{"formula": "tetragonal Co3 Cu1", "sg": "P4/mmm, #123", "xc": "EAM (force field)", "V/N [Å3/atom]": 11.3}
{"formula": "orthorhombic Al2 Cu1 Ru1", "sg": "Amm2, #38", "xc": "PET-OMat-S (machine-learned potential)", "V/N [Å3/atom]": 13.4}
{"formula": "CeNO4", "sg": "Cmcm", "xc": "PBE", "maximum first-shell bond length around nitrogen [Å]": 1.296}
{"formula": "Ru4CoPtNi2", "sg": "P4/mmm", "xc": "PBEsol", "D_calc [g/cm³]": 12.88, "average nearest-neighbour interatomic distance [Å]": 2.562, "length of lattice vector a [Å]": 3.669, "lattice parameter c [Å]": 7.428, "avg. NN distance at the Ru site (12 neighbors) [Å]": 2.605}
{"formula": "Eu3Ag3Sb4", "sg": "I-43d", "xc": "PBE+U", "ΔH_f [eV per atom]": -0.54}
{"formula": "monoclinic Nb1 Se5 Te3 W3", "sg": "Cm, #8", "case": "biaxially strained by +2% in the (100) plane", "xc": "rev-vdW-DF2", "E_strain [meV/atom]": 9.942, "mean in-plane stress (negative in compression) [GPa]": 3.316}
{"formula": "ilmenite-type LiNbO3", "sg": "R-3", "measured": "volume = 11.26 Å³/atom (diffraction)", "xc": "SevenNet-l3i5 (machine-learned potential)", "V/N [Å3/atom]": 11.7}
{"formula": "Ti3YN", "sg": "Pm-3m", "xc": "PBEsol", "D_calc [g/cm³]": 5.238, "average nearest-neighbour interatomic distance [Å]": 2.315, "length of lattice vector a [Å]": 4.275, "avg. NN distance at the Y site (12 neighbors) [Å]": 3.023}
{"formula": "isoferroplatinum (Pt3Fe)", "measured": "Pt3Fe (disordered, Fm-3m): saturation moment per atom = 1 μB (disordered by plastic deformation, 24.9 at.% Fe)", "xc": "PBE", "magnetic moment [μB/atom]": 1.08}
{"formula": "tetragonal Cd1 Mg1 S8 Zn6", "sg": "P-42m, #111", "xc": "PBE", "static relative permittivity": 9.2}
{"formula": "cubic Au1 Co4 In1 S8", "sg": "F-43m, #216", "case": "at 4 GPa", "xc": "HSE06", "calculated bandgap energy [eV]": 1.45}
{"formula": "trigonal P2 Pb1 Si1", "sg": "P3m1, #156", "case": "biaxially strained by -1.5% in the (0001) plane", "xc": "PBE+D3(BJ)", "V/N [Å3/atom]": 24.7}
{"formula": "orthorhombic C2 Ge2 Si3 Sn1", "sg": "Pmm2, #25", "xc": "GFN1-xTB (tight binding)", "elastic-constant Debye temperature T_D [K]": 405.5}
{"formula": "tetragonal Na1 S2 Sm1", "sg": "P4/mmm, #123", "xc": "PBE", "length of lattice vector a [Å]": 4.093, "lattice parameter c [Å]": 5.584, "D_calc [g/cm³]": 4.216, "average nearest-neighbour interatomic distance [Å]": 2.792, "minimum distance from Na to its nearest neighbors [Å]": 2.792, "maximum first-shell bond length around sodium [Å]": 2.894}
{"formula": "rhombohedral perovskite lanthanum aluminate", "measured": "formation enthalpy = -3588 kJ/mol for La2Al2O6, or -3.7185 eV/atom (298 K)", "xc": "LDA", "remark": "doubtful: it includes the strain energy of another functional's geometry", "ΔH_f [eV per atom]": -3.66}
{"formula": "trigonal S6 Ti2 Zr1", "sg": "P-3m1, #164", "xc": "r²SCAN", "harmonic average of the effective mass of holes over crystal directions [m0]": 0.562}